| crystal | space group | case | method | remark | result | experiment |
|---|---|---|---|---|---|---|
| Ga4AlAs3N2 | C2 | at 8 GPa | r2SCAN | without LO-TO splitting | highest Γ-point phonon frequency 653 cm⁻¹ | - |
| Ba2MgAu | Amm2 | - | r2SCAN | - | lattice parameter along the a axis 4.844 Å; lattice constant b 5.006 Å; unit-cell edge length c 12.71 Å; crystallographic density Dx 5.345 g/cm3; mean nearest-neighbour distance 3.163 Å | - |
| BaCuIn5 | P4/mmm | - | WC | - | electronic DOS in a window of about ±0.2 eV centered on the Fermi energy 0.490 states/eV per atom | - |
| ordered Hf0.75Zr0.25H2 | I4/mmm | - | r2SCAN | - | bulk modulus B 153 GPa | - |
| In2S3 | R-3c | -2% biaxial strain in the (11-20) plane | r2SCAN | without LO-TO splitting | highest Γ-point phonon frequency 356 cm⁻¹ | unstrained In2S3 (beta, I41/amd): highest zone-centre phonon 368 cm⁻¹ (300 K, Raman) |
| Ag2CdGeSe3Te | Cm | +1.6% biaxial strain in the (010) plane, other dimensions held | vdW-DF2 | without LO-TO splitting | highest Γ-point phonon frequency 206 cm⁻¹ | - |
| BaPtTe | I41md | - | PET-OMat-S (machine-learned potential) | - | ΔEf -1.1 eV atom⁻¹ | - |
| Ta2NbMo3 | R-3m | on the lattice of Hf2NbMo3 | r2SCAN | - | electronic DOS in a window of about ±0.2 eV centered on the Fermi energy 0.640 states/eV per atom; orientationally averaged unscreened plasma frequency 4.399 eV; ħω_p,ab 4.516 eV; Drude ħω_p (c-axis component) 4.154 eV; direction-averaged ρλ 12.86 10⁻¹⁶ Ω m²; in-plane ρ0 × λ (⊥ c) 12.55 10⁻¹⁶ Ω m² | - |
| WSeS | P-3m1 | 4 + 4 superlattice | rVV10 | - | volume per atom 20 Å³ per atom | - |
| La2CuZn | R3m | - | rVV10 | without LO-TO splitting | highest Γ-point phonon frequency 180 cm⁻¹ | - |
| ZrNbVN3 | P-3m1 | - | PBEsol | - | electronic DOS in a window of about ±0.4 eV centered on the Fermi energy 0.373 states/eV per atom; Hill shear modulus 165.6 GPa; modulus of elasticity (Hill average) 420.8 GPa; elastic stiffness constant C11 544.4 GPa; elastic stiffness constant C12 188.1 GPa; elastic stiffness constant C13 164.6 GPa | - |
| In5PAs2Sb2 | Imm2 | - | PET-MAD-S 1.6 (machine-learned potential) | - | ΔEf -0.3 eV atom⁻¹ | - |
| Cu2InBTe3Se | P1 | - | r2SCAN | - | volume per atom 25 Å³ per atom | - |
| Sc2RhZn3 | R-3m | - | PBEsol | - | lowest optical phonon frequency at Γ (imaginary shown as negative) 50.43 cm⁻¹; basal-plane resistivity due to electron-phonon scattering at room temperature 44.71 μΩ·cm; phonon-induced electrical resistivity in the c direction at room temperature 57.51 μΩ·cm; total EPC strength λ 0.724; electron mean free path at room temperature 2.410 nm | - |
| Ba2Ag5BiSe6 | C2/m | - | optB86b-vdW | doubtful: it includes the strain energy of another functional's geometry | ΔEf -0.7 eV atom⁻¹ | - |
| VSn2S3Se3 | R3 | +2.4% biaxial strain in the (0001) plane | HSE06+D3(BJ) | - | volume per atom 22 Å³ per atom | - |
| Pt2AgGa | I4/mmm | - | HSE03+SOC | - | volume per atom 15 Å³ per atom | - |
| InMoO4F | C2/m | +3% uniaxial strain along [001] | HSE06 | - | theoretical direct gap Eg,dir 5.535 eV | - |
| BaLaAu2Sn2 | P-3m1 | - | SevenNet-0 (machine-learned potential) | - | bulk modulus B 46 GPa | - |
| Ba4CaTe5 | R-3m | - | HSE06 | doubtful: it includes the strain energy of another functional's geometry | ΔEf -2.0 eV atom⁻¹ | - |
| CaZnHf2O6 | Imm2 | - | PBEsol | - | static k value 32 | - |
| TiCuZnAl | F-43m | - | AM05 | - | volume per atom 14 Å³ per atom | - |
| Ga4AlBP6 | P3m1 | - | WC | - | theoretical direct gap Eg,dir 0.728 eV | - |
| NaIrTe2 | P63/mmc | -1.5% biaxial strain in the (0001) plane | HSE06 | - | lattice strain perpendicular to the (0001) planes 1.326 % | - |
| K2TiH6 | P-62m | on the lattice of K2HfH6 | r2SCAN | - | mean nearest-neighbour distance 2.079 Å; Ti-site bond length averaged over the 9 nearest neighbours 1.938 Å | - |
| PtAgCu2 | P2/m | - | PET-OMat-S (machine-learned potential) | - | bulk modulus B 150 GPa | - |
| RuSi | Pnma | on the lattice of PtSi | r2SCAN | - | electronic DOS in a window of about ±0.2 eV centered on the Fermi energy 0.848 states/eV per atom | - |
| GaAlN2 | P3m1 | on the lattice of InAlN2 | PBEsol | - | reciprocal of the direction-averaged inverse hole effective mass 0.462 m_e | - |
| Mn3PtN | P-4m2 | - | r2SCAN | - | Debye temperature from elastic constants 397.3 K | - |
| CoPdAgIn | Pmmm | - | r2SCAN | - | lowest optical phonon frequency at Γ (imaginary shown as negative) 93.11 cm⁻¹ | - |
| LaNbSe4 | I41/a | - | r2SCAN+D3(BJ) | - | reciprocal of the direction-averaged inverse hole effective mass 0.946 m_e | - |
| spinel MgIn2O4 | Fd-3m | - | r2SCAN | - | crystallographic density Dx 5.902 g/cm3; mean nearest-neighbour distance 2.074 Å; lattice parameter along the a axis 8.944 Å; mean bond length at the Mg site for 4-fold coordination 2.031 Å | a = 8.81 Å (spinel) |